Calculations on ZnBe2S3 in Fdd2 with Boltzmann equation in r2SCAN+rVV10 yield a ratio of coherence conductivity κc to total lattice thermal conductivity κL at room temperature (BTE with the r2SCAN functional) of 1.00 %, a mean relative phonon linewidth at room temperature (BTE, r2SCAN) of 0.60 % and a direction-averaged lattice contribution to the thermal conductivity at room temperature from Boltzmann transport theory at the r2SCAN level of 20.54 W/m-K.

With Boltzmann equation in r2SCAN, we obtain for stannite Cu2ZnSnS4 a ratio of coherence conductivity κc to total lattice thermal conductivity κL at room temperature (BTE with the r2SCAN functional) of 1.62 %, a max-to-min anisotropy ratio of the phonon thermal conductivity at room temperature from r²SCAN BTE calculations of 1.05, a 300 K lattice thermal conductivity (LTC) in the lowest-κ direction from r2SCAN Boltzmann transport calculations of 9.51 W/m-K, a mean relative phonon linewidth at room temperature (BTE, r2SCAN) of 1.98 %, a direction-averaged lattice contribution to the thermal conductivity at room temperature from Boltzmann transport theory at the r2SCAN level of 9.84 W/m-K and a mean phonon thermal conductivity κph at room temperature and 20 nm grain size calculated with the r2SCAN functional of 2.12 W/m-K. In experiments on it, the thermal conductivity is 3 W/(m K) (300 K, measured total conductivity of a poor electrical conductor).

With Boltzmann equation in r2SCAN, we obtain for TlTaTeO6 in P312 a ratio of coherence conductivity κc to total lattice thermal conductivity κL at room temperature (BTE with the r2SCAN functional) of 7.43 %, a max-to-min anisotropy ratio of the phonon thermal conductivity at room temperature from r²SCAN BTE calculations of 6.52, a 300 K lattice thermal conductivity (LTC) in the lowest-κ direction from r2SCAN Boltzmann transport calculations of 0.46 W/m-K, a mean relative phonon linewidth at room temperature (BTE, r2SCAN) of 2.82 % and a Tr(κL)/3 (r2SCAN, T = 300 K) of 2.1 W/m-K.

With Boltzmann equation in r2SCAN, we obtain for Al4TiO8 in C2/m a ratio of coherence conductivity κc to total lattice thermal conductivity κL at room temperature (BTE with the r2SCAN functional) of 3.59 %, a max-to-min anisotropy ratio of the phonon thermal conductivity at room temperature from r²SCAN BTE calculations of 2.84, a 300 K lattice thermal conductivity (LTC) in the lowest-κ direction from r2SCAN Boltzmann transport calculations of 10.81 W/m-K, a mean relative phonon linewidth at room temperature (BTE, r2SCAN) of 1.34 % and a Tr(κL)/3 (r2SCAN, T = 300 K) of 18.72 W/m-K.